First-principles data

When cubic Rb₂SnBr₆ is calculated with BEEF-vdW, the volume is 37.9 A^3/atom. We ran r²SCAN on Ca₂N in R3̄m, no. 166 and found that its binding energy per atom relative to free atoms is 3.89 eV/atom. In experiments on MgTe (P63mc), the volume is 32.42 Å³/atom (diffraction). We ran vdW-DF-cx on wurtzite MgTe and found that its volume is 33.9 A^3/atom. We ran r2SCAN0 on orthorhombic CaZrO3 in Pnma and found that its C33 is 285 GPa, its C44 is 90.1 GPa and its C66 is 102 GPa. Measurements on CsTbCdSe3 (Cmcm) find a = 4.261, b = 15.832, c = 11.11 Å (153 K, diffraction, on the paper's own axes). We ran GGA-PBEsol on CsTbCdSe3 in Cmcm and found that its a-axis lattice constant is 4.228 Å, its lattice constant b is 15.854 Å and its c lattice constant is 10.988 Å. We ran PBE+D3 on SbSeI in Pnma, no. 62 (remark: the highest polar mode's) and found that its zone-centre transverse optical phonon frequency is 206 cm-1. When CoPt3 (Pm-3m) is measured, the C44 is 102 GPa (L12 ordered (Cu3Au type), single crystal, 300 K, inelastic neutron scattering). We ran RPBE on CoPt3 in Pm-3m and found that its C33 is 299 GPa, its C44 is 103 GPa and its C66 is 103 GPa. When monoclinic CuMnO₂ is calculated with AM05 (remark: in its own antiferromagnetic order), the net spin moment is 0.00 μ_B/atom. In the lab, In(OH)3 (Im-3) shows a band gap of 5.15 eV. When In(OH)₃ in R3̄, no. 148 (single point on the r2SCAN geometry) is calculated with G0W0 from r2SCAN, the computed band-gap energy is 5.64 eV. Experiment gives TiRu (Pm-3m) a = 3.067 Å (diffraction). We ran B3LYP on B2 TiRu and found that its a-axis lattice constant is 3.086 Å. In the lab, HgTe (F-43m) shows a bulk modulus of 47.5 GPa (zincblende, low-temperature limit). When HgTe in F4̄3m, no. 216 is calculated with OFR2, the bulk modulus B_0 is 42 GPa. When 3R-CuAlO₂ is calculated with revPBE+D3, the computed min. direct gap is 2.59 eV.